Computed values

GaAlPAs (space group R3m, rhombohedral), on the lattice of InAlPAs by SG4 → calculated direct band gap 0.589 eV
SrNiSeO$_6$ (space group P312, trigonal) by B3PW91 → calculated direct band gap 3.332 eV
LiSrP (space group P$\bar{6}$m2, hexagonal) by PBEsol+D3 → calculated direct band gap 1.030 eV
Li$_2$ScAlO$_4$ (space group I$\bar{4}$2m, tetragonal) by evGW0@r2SCAN → calculated direct band gap 7.891 eV
rock-salt strontia (space group Fm$\bar{3}$m, cubic), -0.8% uniaxial strain along [111] by M05 → calculated direct band gap 6.150 eV [expt.: unstrained SrO (NaCl structure, Fm-3m): smallest direct gap 5.79 eV (2 K, at X)]
Mg$_3$CdO$_4$ (space group Cmmm, orthorhombic) by r2SCAN+rVV10 → calculated direct band gap 3.312 eV
Ag$_2$CdSnSe$_2$Te$_2$ (space group Fmm2, orthorhombic) by HSE → calculated direct band gap 0.439 eV, hole eff. mass (directional harmonic avg.) 0.173 m_0
ScHfTaO6 (space group P42nm), +4.5% uniaxial strain along [100] by HSE → calculated direct band gap 5.087 eV
pyrochlore-type scandium pyrosilicate, -1% biaxial strain in the (111) plane by DD-RSH-CAM → calculated direct band gap 7.652 eV
SrBaO$_4$ (space group C2, monoclinic), on the lattice of SrCaO4 by vdW-DF2 → calculated direct band gap 2.798 eV
caesium iodate (space group Pmn2$_1$, orthorhombic) by evGW0@r2SCAN → calculated direct band gap 4.699 eV, median photon energy of the optical transitions 10.12 eV [expt.: CsIO3 (R3m): band gap 4.2 eV (powder)]
SrZnSi$_2$N$_4$ (space group I$\bar{4}$, tetragonal), on the lattice of CaZnSi2N4 by HSE12s → calculated direct band gap 4.001 eV
zinc-blende ZnS (space group F$\bar{4}$3m, cubic), -1% uniaxial strain along [001] by HSE → calculated direct band gap 3.212 eV [expt.: unstrained ZnS (sphalerite, F-43m): band gap 3.67 eV]
TlSrSCl (space group R3m), on the lattice of KSrSCl by HSE → calculated direct band gap 3.192 eV
Ga$_4$SnSb$_2$Se (space group I$\bar{4}$2m, tetragonal) by HSE → calculated direct band gap 0.558 eV, hole eff. mass (directional harmonic avg.) 0.088 m_0
PNO (space group Cc, monoclinic) by GW (G₀W₀@r2SCAN) → calculated direct band gap 8.367 eV
Ga4C2SSe (space group I-4), on the lattice of Al4C2SSe by HSE → calculated direct band gap 2.195 eV
CdZn$_2$S$_3$ (space group Cc, monoclinic), at 2 GPa by r²SCAN → calculated direct band gap 2.279 eV
CsRb2TeF (space group P4/mmm) by HSE → calculated direct band gap 2.958 eV
zinc-blende cadmium(II) sulfide, +3% biaxial strain in the (111) plane, other dimensions held by HSE → calculated direct band gap 1.835 eV [expt.: unstrained CdS (sphalerite, F-43m): band gap 2.4 eV]
K2NiF4-type C2S by HSE → calculated direct band gap 6.957 eV
HgZn$_4$Te$_5$ (space group R3m, rhombohedral), +1.5% uniaxial strain along [1-100] by HSE → calculated direct band gap 1.221 eV, strain energy 1.227 meV/atom, axial stress under uniaxial loading (tensile positive) 0.874 GPa
Ca$_2$HfSe$_4$ (space group I4/mmm, tetragonal) by MVS → calculated direct band gap 0.936 eV
Cd$_4$HgS$_5$ (space group I$\bar{4}$m2, tetragonal) by HSE → calculated direct band gap 1.696 eV
Pb3Hg2Se5 (space group R3m) by GW (G₀W₀@r2SCAN) → calculated direct band gap 1.089 eV
Sc$_3$InN$_4$ (space group Pm$\bar{3}$m, cubic), -3% uniaxial strain along [111] by mTASK → calculated direct band gap 1.525 eV
Ca2MgN2 (space group C2/m) by DFT-LDA (remark: doubtful: the gap is so narrow that the bands may be crossed or inverted) → calculated direct band gap 0.219 eV
Zn$_2$Ge$_2$P$_2$SbAs (space group P1, triclinic), +0.8% biaxial strain in the (001) plane by HSE → calculated direct band gap 1.137 eV, strain energy 1.012 meV/atom, average in-plane stress (tensile positive) 0.879 GPa
silicon(IV) selenide (space group I$\bar{4}$2d, tetragonal), +2.4% biaxial strain in the (001) plane by HSE → calculated direct band gap 3.588 eV
MgZn$_3$S$_2$Te$_2$ (space group Amm2, orthorhombic) by HISS → calculated direct band gap 2.308 eV, hole eff. mass (directional harmonic avg.) 0.369 m_0
Pb$_5$S$_2$Se$_2$Te (space group R3m, rhombohedral) by AM05 → calculated direct band gap 0.374 eV
Ca$_6$ZrSe$_8$ (space group Fm$\bar{3}$m, cubic) by DD-r2SCANH → calculated direct band gap 3.164 eV